First-principles data

When stannite Cu₂MnSnS₄ (space group #121) is calculated with r²SCAN, the modulus of rigidity (G) is 25.6 GPa, the Young's modulus of elasticity is 68.8 GPa, the Poisson ratio is 0.34, the volumetric mass density is 4.38 g/cm³, the incompressibility K is 72.4 GPa and the universal anisotropic index is 0.97. When it is measured, the density is 4.32 g/cm³ (tetragonal, X-ray density).
We ran r2SCAN+U on rhodochrosite (MnCO3) (space group R-3c) and found that its modulus of rigidity (G) is 47.2 GPa, its Young's modulus of elasticity is 124 GPa, its Poisson ratio is 0.31, its volumetric mass density is 3.69 g/cm³, its incompressibility K is 105 GPa and its universal anisotropic index is 0.89. In experiments on it, the density is 3.7 g/cm³ (hexagonal, 298 K) and the bulk modulus is 107 GPa (calcite structure, powder, 300 K, high-pressure energy-dispersive XRD).
When orthorhombic Ca1 Se3 Sn2 (space group #71) is calculated with r2SCAN+rVV10, the modulus of rigidity (G) is 30.8 GPa, the Young's modulus of elasticity is 77.8 GPa, the Poisson ratio is 0.26, the volumetric mass density is 5.32 g/cm³, the incompressibility K is 54.5 GPa and the universal anisotropic index is 1.9.
We ran r²SCAN on rhombohedral C1 Ca2 Ge1 Ni6 (space group #166) and found that its modulus of rigidity (G) is 56.4 GPa, its Young's modulus of elasticity is 148 GPa, its Poisson ratio is 0.31, its volumetric mass density is 6.18 g/cm³, its incompressibility K is 132 GPa and its universal anisotropic index is 0.39.
When tetragonal Al1 Ba1 In2 Mg1 (space group #119) is calculated with r²SCAN, the modulus of rigidity (G) is 30.2 GPa, the Young's modulus of elasticity is 73.4 GPa, the Poisson ratio is 0.21, the volumetric mass density is 4.98 g/cm³, the incompressibility K is 42.9 GPa and the universal anisotropic index is 0.15.
We ran r²SCAN on trigonal C1 Nb10 Si6 (space group #162) and found that its modulus of rigidity (G) is 127 GPa, its Young's modulus of elasticity is 318 GPa, its Poisson ratio is 0.25, its volumetric mass density is 7.08 g/cm³, its incompressibility K is 212 GPa and its universal anisotropic index is 0.07.
When tetragonal Cu1 Hf1 Ti1 (space group #129) is calculated with r²SCAN, the modulus of rigidity (G) is 60.0 GPa, the Young's modulus of elasticity is 156 GPa, the Poisson ratio is 0.30, the volumetric mass density is 9.54 g/cm³, the incompressibility K is 129 GPa and the universal anisotropic index is 0.25.
We ran r²SCAN on orthorhombic As1 Pr1 S1 (space group #62) and found that its modulus of rigidity (G) is 51.7 GPa, its Young's modulus of elasticity is 128 GPa, its Poisson ratio is 0.24, its volumetric mass density is 5.89 g/cm³, its incompressibility K is 80.2 GPa and its universal anisotropic index is 0.37.
We ran r2SCAN+rVV10 on tetragonal Ba2 Mg1 Pd3 Sb4 (space group #115) and found that its modulus of rigidity (G) is 29.1 GPa, its Young's modulus of elasticity is 76.8 GPa, its Poisson ratio is 0.32, its volumetric mass density is 7.33 g/cm³, its incompressibility K is 71.6 GPa and its universal anisotropic index is 0.10.
When Ca4In3 (space group R-3) is calculated with r²SCAN, the modulus of rigidity (G) is 21.8 GPa, the Young's modulus of elasticity is 54.0 GPa, the Poisson ratio is 0.24, the volumetric mass density is 4.05 g/cm³, the incompressibility K is 34.7 GPa and the universal anisotropic index is 0.98.
When triclinic (NH₄)₂Cu₂P₆O₁₈·8H₂O (space group #2) is calculated with r2SCAN+rVV10, the modulus of rigidity (G) is 15.7 GPa, the Young's modulus of elasticity is 41.4 GPa, the Poisson ratio is 0.31, the volumetric mass density is 2.39 g/cm³, the incompressibility K is 35.7 GPa and the universal anisotropic index is 1.3.
When tetragonal Co1 Cu4 Pt5 (space group #123) is calculated with r²SCAN, the modulus of rigidity (G) is 73.8 GPa, the Young's modulus of elasticity is 199 GPa, the Poisson ratio is 0.35, the volumetric mass density is 15.9 g/cm³, the incompressibility K is 213 GPa and the universal anisotropic index is 0.89.